First-principles data

At the PBEsol level, Cs2SrSe2O8 (space group R-3m) shows an average volume per atom of 17.6 A^3/atom.
At the rVV10 level, NiSe2 (space group P-3m1) shows an average volume per atom of 19.0 A^3/atom. As measured, NiSe2 (Pa-3) has a volume of 17.67 Å³/atom (diffraction).
According to r²SCAN, Ge3Se5O (space group P1) has an average volume per atom of 25.5 A^3/atom.
At the PET-OMat-S (machine-learned potential) level, ε-Ni3N shows an average volume per atom of 9.8 A^3/atom.
According to MACE-MPA-0 (machine-learned potential), Sr2La2CoTe2O12 (space group R-3) has an average volume per atom of 13.5 A^3/atom.
At the HSE06 level, TiV5CrMo (space group Immm) shows an average volume per atom of 13.5 A^3/atom.
At the r²SCAN level, Be2Zn2CdSSe4 (space group Imm2) shows an average volume per atom of 20.8 A^3/atom.
According to r²SCAN, Ba2Pt2Ga3Sn (space group P1) has an average volume per atom of 24.7 A^3/atom.